Computed values

NaCaBi (space group F-43m, cubic)
functional: MN15
calculated direct gap Eg,dir: 2.309 eV

PbAt2 (space group P63mc)
functional: r2SCAN+rVV10
calculated direct gap Eg,dir: 1.852 eV

In5AlP3As3 (space group P3m1, trigonal)
functional: r2SCANh
calculated direct gap Eg,dir: 1.275 eV

AcKSe2 (space group R-3m, rhombohedral), -1% biaxial strain in the (0001) plane
functional: r2SCAN+D3(BJ)
calculated direct gap Eg,dir: 3.038 eV

MgCdZnSe3 (space group R3m, rhombohedral), on the lattice of MgCdZnS3
functional: r2SCAN meta-GGA
calculated direct gap Eg,dir: 2.047 eV

LiBiF4 (space group I41/amd)
functional: HSE06 hybrid DFT
calculated direct gap Eg,dir: 6.283 eV
reciprocal of the direction-averaged inverse hole effective mass: 3.166 m0

SrClI (space group P4/nmm, tetragonal), on the lattice of SrBrI
functional: HSE06 hybrid DFT
calculated direct gap Eg,dir: 4.757 eV

2H-WSe2, -3% uniaxial strain along [0001], other dimensions held
functional: HSE06+D3(BJ)
calculated direct gap Eg,dir: 1.895 eV
measured: unstrained WSe2 (P63/mmc): smallest direct gap = 1.62 eV (spectroscopic ellipsometry)

CsLi2BiBr6 (space group R-3, rhombohedral), +1% biaxial strain in the (10-10) plane, other dimensions held
functional: HSE06 hybrid DFT
calculated direct gap Eg,dir: 4.303 eV

ZnAl2O4 spinel (space group Fd-3m), -2.25% uniaxial strain along [110]
functional: HSE06 hybrid DFT
calculated direct gap Eg,dir: 5.964 eV
total energy per atom referenced to zero strain: 4.580 meV per atom
tension-positive uniaxial stress: -6.968 GPa

CuZnScSe3 (space group Cm)
functional: HISS
calculated direct gap Eg,dir: 2.678 eV

Cu2MgSiO4 (space group C2/m, monoclinic)
functional: DFT (PBEsol)
calculated direct gap Eg,dir: 1.658 eV

YAlO3 perovskite
functional: HSE06 hybrid DFT
calculated direct gap Eg,dir: 7.364 eV

Cu2SiS3 (space group Imm2), -2.25% biaxial strain in the (010) plane
functional: HSE06 hybrid DFT
calculated direct gap Eg,dir: 1.412 eV
total energy per atom referenced to zero strain: 8.773 meV per atom
mean in-plane stress σ∥ (positive = tensile): -3.591 GPa
measured: unstrained Cu2SiS3 (Cc): band gap = 2.56 eV (powder)

Cd2SnZn2Te5 (space group Imm2, orthorhombic)
functional: DFT (PBEsol)
calculated direct gap Eg,dir: 1.169 eV

ceria (CeO2) (space group Fm-3m, cubic), +3% shear strain between [001] and [110]
functional: r2SCANh
calculated direct gap Eg,dir: 3.207 eV
measured: unstrained CeO2 (cubic fluorite, Fm-3m): smallest direct gap = 3.27 eV (powder, UV-vis absorption)